DFT results

At the r2SCAN+U level, the (1 0 0) Nd₃Fe₃Sc₂O₁₂ surface [Ia3̄d] (remark: may be polar) shows a surface energy σ of 1.77 J m-2.
According to r2SCAN+rVV10, Cu₂CdSiTeSe₃ [Cm] has a crystallographic density Dx of 5.61 g cm⁻³, an E_compound − E_competing phases of 18 meV per atom and a cohesive energy of 3.50 eV per atom.
At the DFT-r2SCAN level, La₁₂Mn₃Al₄Se₂₈ [P1] shows a crystallographic density Dx of 5.53 g cm⁻³, an E_compound − E_competing phases of 10 meV per atom and a cohesive energy of 4.89 eV per atom.
According to r2SCAN+rVV10, Cu3Ag4 [I4/mmm] has a bulk modulus B0 of 130 GPa.
According to DFT-r2SCAN, Sc₁₆AgAl₄₇ [I4/mmm] has a bulk modulus B0 of 94 GPa.
At the DFT-PBEsol level, AlHf₂₃N₁₂ [Pmm2] shows a cell volume per atom of 15.0 Å³/atom.
According to r2SCAN+rVV10, the (1 0 2) Sc₃SbS surface [Pnma] has a surface energy σ of 1.30 J m-2.
According to DFT-r2SCAN, ZrVGe [I4/mmm] has a cell volume per atom of 17.1 Å³/atom.
According to DFT-r2SCAN, a neutral N vacancy in Zr4BeN2 [Cmcm] has a ΔM_tot per vacancy of 0.00 Bohr magnetons.
At the DFT-HSE06 level, TlI [Cmcm] shows a computed lowest direct bandgap of 2.63 eV and a computed band gap with SOC of 2.09 eV. When it is measured, the band gap is 2.87 eV (single crystal, 2 K, polarised reflectance) and the band gap is 2.8 eV.
At the DFT-r2SCAN level, Sc₂₄In₇AlS₄₈ [R3] shows a crystallographic density Dx of 3.36 g cm⁻³, an E_compound − E_competing phases of 49 meV per atom and a cohesive energy of 5.04 eV per atom.
According to DFT-r2SCAN, Gd₃Pd₂Tl₃ [P6̄2m] has a crystallographic density Dx of 11.07 g cm⁻³, an E_compound − E_competing phases of 6 meV per atom, a cohesive energy of 3.95 eV per atom and a DOS(EF) of 0.56 per eV per atom.
According to r2SCAN+rVV10, SrTeO₄ (strontium tellurate) [P2₁/c] has a bulk modulus B0 of 54 GPa.
At the DFT-r2SCAN level, Gd₂NiPtO₆ [P2₁/c] shows a G of 69 GPa and a Young's modulus of 184 GPa.
At the DFT-r2SCAN level, CoS (cobalt(II) sulfide) [F4̄3m] shows a max. atomic moment of 2.15 Bohr magnetons, a magnetization of 0.00 T and an energy advantage of parallel spin alignment over the best alternative arrangement of -207 meV per magnetic atom.
At the DD-r2SCANH with spin-orbit coupling level, InSbSe₃ [Pnma] shows an energy by which the lowest direct gap exceeds the band gap with the DD-r2SCANH functional of 0.17 eV.
According to r2SCAN+U, SrMn₂F₆ [P3̄1m] has a G of 23 GPa and a Young's modulus of 62 GPa.
According to DFT-r2SCAN, SrZnO2 [Pnma] has an E_f of -2.32 eV per atom.
At the DFT-r2SCAN level, the (101̄0) hcp silver surface shows an electron work function of 4.38 eV. Experimentally, Ag (Fm-3m) has a work function of 4.26 eV (flagged relatively uncertain, photoemission).
According to r2SCAN+rVV10, CaTl₂ [P6₃/mmc] has a bulk modulus B0 of 40 GPa.
According to an optimally tuned hybrid (PBE-based), Cu2AlBS4 [I-4] has a short-range HFX fraction αSR (tuned) of 24.1 % and a mean-square spread of the Wannier orbital chosen for optimal tuning of 3.80 Å².
According to DFT-r2SCAN, Sb₃AsSe₆ [R3] has a crystallographic density Dx of 4.44 g cm⁻³, an E_compound − E_competing phases of 42 meV per atom and a cohesive energy of 2.78 eV per atom.
At the band alignment in G0W0 (on r2SCAN's bands) level, the (11-1) surface of Mg2Sn2AsP3 [C2] (remark: about 0.7 eV less on a face of like energy) shows an EA (G0W0, most stable surface) of 4.13 eV.
According to DFT-HSE06, KAg₃Te₂ [C2/m] has a computed lowest direct bandgap of 0.99 eV and a computed band gap with SOC of 0.80 eV.
According to the study of a defect (r2SCAN+rVV10, along one configuration coordinate), Mn at the In position (Mn_In) in ZnInAsSe [R3m] has a defect luminescence FWHM at 300 K of 0.23 eV and a Huang-Rhys factor of the defect of 8.7.
At the DFT-r2SCAN level, Ca₂Co₃O₈ [R3̄m] shows an E_f of -1.82 eV per atom.
According to HSEsol, Bi₇Al₁₆TaSe₃₂ [I4] has a computed band gap with SOC of 1.56 eV, a crystallographic density Dx of 5.02 g cm⁻³ and an E_compound − E_competing phases of 51 meV per atom.
At the the study of a defect in HSE06 (with r2SCAN's lattice and size correction) level, a S interstitial (Sᵢ) in R-niobium pentoxide [C2/m] shows a HSE06 donor ionization energy of 0.96 eV, a defect acceptor ionization energy EA − EV calculated with HSE06 of 2.85 eV and a HSE06 ionization energy of the deepest defect level, measured from the nearer band edge of 1.39 eV.
At the DFT-r2SCAN level, Ti₄TaC₄ [I4/m] shows an elongation of the Wulff shape of 1, a flatness of the Wulff construction of 1.14, a percentage area of the main crystallographic form in the equilibrium habit of 63 %, a weighted surface energy of the Wulff shape of 2.04 J m-2, an E_form (5 nm NP) of -0.681 eV per atom and an equilibrium morphology sphericity of 0.82.
At the the study of doping limits (r2SCAN+rVV10, against HSE06's band edges) level, Ga₄SbAs₃ [P4̄3m] shows an n-type pinning energy below the CBM of -0.52 eV, a p-type doping limit relative to the valence band maximum of -0.85 eV and a minimum of the electron and hole doping limits of -0.85 eV.
According to r2SCAN+rVV10, Rb₂HgGeTe₄ [I4̄2m] has an E_f of -0.64 eV per atom.
According to r2SCAN+rVV10, half-Heusler LiInSn (non-spin-polarized) has a crystallographic density Dx of 5.32 g cm⁻³, a cohesive energy of 2.86 eV per atom and a DOS(EF) of 0.016 per eV per atom.